Computed values

delafossite CuRhO2, Mn atom occupying a Rh lattice site (MnRh), 1 of 7 replaced by LDA+U (remark: doubtful) => theoretical max. energy gap near EF 0.584 eV [experiment: undoped CuRhO2 (3-layer polytype, R-3m): band gap 1.9 eV (powder, absorption edge in diffuse reflectance)]
CdZn3Se2Te2 (space group Cmm2) by DFT-r2SCAN => conduction-band effective mass 0.10 m_e
zinc-blende indium antimonide by DFT-r2SCAN (remark: doubtful: the gap is so narrow that the bands may be crossed or inverted) => theoretical Eg 0.0 eV [experiment: band gap 0.17 eV (zincblende, 300 K)]
Hf4PtS8Se2 (space group No. 8) by PBE+D3(BJ) => ΔEf -1.3 eV atom⁻¹
β-silicon nitride (0001) surface, film 7.3 angstroms in thickness by MACE-MPA-0 (machine-learned potential) => surface energy σ 2.7 J m-2 [experiment: Si3N4 (phase not stated): mean surface energy 1.8 J/m² (clean powder)]
beta-nickel(II) sulfide (11-20) surface, film 9.4 angstroms in thickness by DFT (LDA) => work function Φ 5.3 eV
MgZn4O5 (100) surface (space group No. 82), film 10.8 angstroms in thickness by DFT-r2SCAN (remark: doubtful: it includes the strain energy of another functional's geometry) => surface energy σ 1.9 J m-2
NaMgF3 (sodium magnesium fluoride) (space group No. 62), (100) surface plane, film 11.0 angstroms in thickness by PBE0@PBE => EA 1.5 eV
KSr2AsI2 (space group P-6m2), (11-20) surface, 6.7 Å film by PBEsol+D3(BJ) => theoretical Eg 0.3 eV
SnPtS2Se2 (space group No. 12) by DFT-PBE (remark: doubtful) => density of states N(E) averaged over approximately EF ± 0.2 eV 0.059 states/eV per atom
1T-tin diselenide (space group No. 164), two-dimensional (2D) nanosheet, number of layers: 4 by HSE06@PBE => theoretical Eg 1.2 eV [experiment: bulk SnSe2 (CdI2 type (C6), P-3m1): band gap 1.0 eV (indirect)]
CsRbAu2Se2, (010)-oriented slab, roughly 11 angstroms thick, using the ordered phase's crystallographic axes, outermost rubidium atoms replaced by sodium by DFT-PBE => theoretical min. direct gap 1.415 eV
Cd3F2Br4 (100) surface (space group No. 139), film 16.2 angstroms in thickness by PBE+D4 (remark: doubtful: it includes the strain energy of another functional's geometry) => surface energy σ 0.2 J m-2
TiC (space group P63/mmc), (10-10) surface, 12.4 Å film by DFT-PBEsol => density of states N(E) averaged over approximately EF ± 0.2 eV 0.142 states/eV per atom
In2SeS (space group R3m), sheet, 3 layers by r2SCAN+D4 => conduction-band effective mass 0.19 m_e
InGa2As3 (space group No. 8), neutral missing In atom (VIn), in-plane biaxial strain of +0.8%, (10-10) orientation (pseudocubic {211}), 24-atom simulation cell, elemental phases as reference by DFT-r2SCAN (remark: doubtful: it includes the strain energy of another functional's geometry) => formation energy 3.2 eV